First-principles data

* TaNb<sub>2</sub>CN<sub>2</sub> (P3m1), Se on the C site (SeC) (site 1 of 2), 1 in 8: r²SCAN density of states within about 0.4 eV of the Fermi level 0.306 states/eV per atom
* thortveitite (Sc<sub>2</sub>Si<sub>2</sub>O<sub>7</sub>), Er on the Sc site (ErSc), 1 in 8: HSE (remark: doubtful) computed widest gap near the Fermi level 6.509 eV
* SrMg<sub>2</sub>Sn<sub>4</sub> (P-1): HSEsol density of states within about 0.4 eV of the Fermi level 0.310 states/eV per atom
* Hf<sub>2</sub>S<sub>3</sub>Se (P2<sub>1</sub>/m), sheet, 1 layer: HSE06+D3 computed smallest direct gap 1.772 eV
* LiLa<sub>2</sub>TaO<sub>6</sub>(11-20) slab (R-3), 5.7 Å film: GGA-PBEsol electron affinity 2.18 eV
* Os2PO5 (I41/amd): r²SCAN density of states within about 0.4 eV of the Fermi level 0.092 states/eV per atom
* VHfTaC3 (P3m1), neutral Hf vacancy, 24-atom cell, from the pure elements: DFT-LDA (remark: doubtful: it includes the strain energy of another functional's geometry) defect formation energy 7.30 eV
* Ba<sub>2</sub>MgZn<sub>3</sub>Ga<sub>4</sub> (P-4m2), neutral Ba self-interstitial (Ba<sub>i</sub>), 30-atom cell: HSE density of states within about 0.4 eV of the Fermi level 0.361 states/eV per atom
* Hf5Ta2C7 (P-1): r2SCAN+SOC density of states within about 0.4 eV of the Fermi level 0.192 states/eV per atom
* rutile IrO<sub>2</sub>, Zr on the Ir site (ZrIr), 1 in 8: GGA-PBEsol density of states within about 0.4 eV of the Fermi level 0.444 states/eV per atom
* Ti<sub>2</sub>FeIr(1 1 0) slab (Fm-3m), 8.5 Å film: PBEsol+DMFT largest lasting moment of a d shell in the paramagnet 0.331 μB, largest instantaneous moment of a d shell 1.813 μB, mass enhancement of the quasiparticles 1.289
* PbZrO<sub>3</sub> (R-3c): MACE-MPA-0 (machine-learned potential) volume 14.6 Å³ per atom [experiment: PbZrO3 (Pbam): volume = 14.27 Å³/atom (100 K, diffraction)]
* KGaPo<sub>2</sub>(1 0 1) slab (I4/mcm), 5.5 Å film: r²SCAN ionization potential 4.44 eV
* Y<sub>3</sub>Ga (Cmmm): SG4 density of states within about 0.4 eV of the Fermi level 1.131 states/eV per atom
* TiTaCo<sub>2</sub>AlNi<sub>3</sub> (Pmm2): GGA-PBEsol (remark: doubtful: the cell and its end members may not have kept one structure) energy of mixing from TiTaCo2Al4 and TiTaCo2Ni4 in the Pmm2 structure -63.27 meV/atom
* TiRu4Ge3 (I4/mmm), (100) surface, 6.4 Å film: r²SCAN work function 4.68 eV
* In<sub>3</sub>S<sub>4</sub> (Fd-3m): r²SCAN density of states within about 0.4 eV of the Fermi level 0.329 states/eV per atom
* CuCdAlTe<sub>3</sub> (Cm): r2SCAN+D3(BJ)-ATM computed smallest direct gap 1.009 eV
* Sc<sub>4</sub>RuCu<sub>2</sub>Zn (R-3m), neutral vacant Sc site (VSc) (next to 4 Cu, 3 Ru, 6 Sc and 1 Zn), 32-atom cell: r2SCAN+rVV10 density of states within about 0.4 eV of the Fermi level 0.621 states/eV per atom
* ZnIn<sub>2</sub>SnAs<sub>4</sub> (I-42m), Ge on the As site (GeAs), 1 in 16: DFT-LDA (remark: doubtful: it includes the strain energy of another functional's geometry) substitution energy 0.93 eV
* rhombohedral BiAlO<sub>3</sub> (R3c), Pt on the Al site (PtAl), 1 in 8: r²SCAN substitution energy 9.21 eV
* CaWF<sub>6</sub> (Fm-3m): r²SCAN energy of formation -3.05 eV per atom
* FeZn<sub>2</sub>(1 1 0) slab (Cmcm), 10.2 Å film: HSE (remark: doubtful: it includes the strain energy of another functional's geometry) surface energy 1.47 J/m²
* lithium aluminum selenide (I-42d): evGW@r2SCAN computed band gap 4.81 eV [experiment: LiAlSe2 (Pna21): band gap = 3.6 eV (powder, optical band gap)]